DFT results

compound & space group & system & method & remark & theoretical energy band gap [eV] & experimental value \\
\hline
ZrPt2NiGe4 & Pm, #6 & -2% uniaxial strain along [010] & DFT-r2SCAN & - & 0.00 & - \\
K2PdCl4 & P4/mmm, #123 & -0.75% biaxial strain in the (001) plane & DFT (LDA) & - & 1.36 & unstrained K2PdCl4 (P4/mmm): optical gap = 1.83 eV (single crystal, 8 K, optical absorption) \\
Y2Al3BN6 & Cm, #8 & - & DFT-PBE & - & 2.17 & - \\
MgHgF4 & Cmmm, #65 & - & HSE06@PBE & - & 4.09 & - \\
ZrSnS3Se & P3m1 & at 3 GPa & GW (G₀W₀@PBE) & - & 0.86 & - \\
Rb2PtC2 & P-3m1, #164 & - & TPSS & - & 1.13 & - \\
MoReS2Te2 & P3m1 & - & rev-vdW-DF2 & - & 0.00 & - \\
chalcopyrite BeSnAs2 & - & +1% uniaxial strain along [110] & PBE0@PBE & - & 1.76 & - \\
thortveitite-type In2Ge2O7 & - & +3% biaxial strain in the (001) plane & HSE06@PBE & - & 3.47 & unstrained In2Ge2O7 (C2/m): band gap = 4.43 eV \\
CoAlO3 & R-3, #148 & - & GW (G₀W₀@PBE) & - & 2.34 & - \\
GaAl2PAs2 & Cm, #8 & - & DFT-HSE06 & - & 2.10 & - \\
zinc blende GaP & - & -1% biaxial strain in the (001) plane & PBEsol+D3(BJ) & - & 1.36 & GaP (F-43m): band gap = 2.25 eV (p-type) \\
HgCdTe2 & R3m, #160 & - & DFT-PBE & - & 0.00 & - \\
Fe3NiP4 & Pm, #6 & -1.5% uniaxial strain along [100] & DFT-PBE & - & 0.00 & - \\
Zn2HfSnO6 & R3, #146 & +1.6% biaxial strain in the (11-20) plane, other dimensions held & PBE0@PBE & - & 5.07 & - \\
GaAl2P2As & Cm, #8 & - & PBE0@PBE & - & 2.69 & - \\
TlInV2O6 & R-3 & R-3 order with 100% unlike pairs & PBE0 & - & 3.31 & - \\
Sr2NCl & R-3m, #166 & -2% biaxial strain in the (0001) plane & HSE06@PBE & - & 2.98 & - \\
HfTiSe10 & - & nanosheet & DFT-HSE06 & doubtful: the step to a band edge, which was taken from another method's bands, may not hold here & 0.00 & - \\
WMoN2Br2 & P-6m2 & at 5 GPa & PBE+D3(BJ) & - & 0.00 & - \\
TiSi2O6 & C222, #21 & +1.5% biaxial strain in the (001) plane & DFT-HSE06 & - & 5.92 & - \\
AgCuIn2Se4 & I-4, #82 & - & PBE+D3(BJ) & - & 0.00 & AgCuIn2Se4 (alloy, I-42d): band gap = 1.09 eV (film, 300 K, optical transmission) \\
orthorhombic PdGe & - & - & DFT (LDA) & - & 0.00 & - \\
Nb2O5 & Pmmn, #59 & +2% uniaxial strain along [001], other dimensions held & DFT-PBE & - & 2.34 & unstrained Nb2O5 (amorphous): band gap = 3.4 eV \\
beta-SnS & - & -1.6% uniaxial strain along [001] & PBE0@PBE & doubtful & 0.99 & unstrained SnS (orthorhombic, Pnma): band gap = 1.1 eV (approximate) \\
Cs2ZnS2 & Ibam, #72 & +4.5% biaxial strain in the (001) plane, other dimensions held & HSE06@PBE & - & 3.69 & - \\
Al2PAs & Pmn21, #31 & +1.6% biaxial strain in the (001) plane & GW (G₀W₀@PBE) & - & 2.35 & - \\
Ca2SbTaO6 & I4/m, #87 & - & HSE06@PBE & - & 2.52 & - \\
CdZnGe2O6 & R3, #146 & on the lattice of CdZnSn2O6 & GW (G₀W₀@PBE) & - & 2.01 & - \\
In3PAs2 & C2, #5 & C2 order with 50% unlike pairs & PBE0 & - & 1.30 & In3PAs2 (alloy, F-43m): band gap = 0.7 eV (0 K, transmission edge and photoluminescence) \\
Ba3HfTi2O9 & P4mm, #99 & - & DFT-HSE06 & - & 3.28 & - \\
CuAlCl4 & P2/m & - & DFT-HSE06 & - & 3.58 & CuAlCl4 (P-42c): optical gap = 4.39 eV (powder, diffuse reflectance) \\